C6H4CoN4O2 (P212121): theory against experiment

### Volume
| source | value | notes |
|---|---|---|
| r²SCAN+rVV10 | 10.71 Å³/atom | calculated |
| measured | 11.41 Å³/atom | 293 K, diffraction |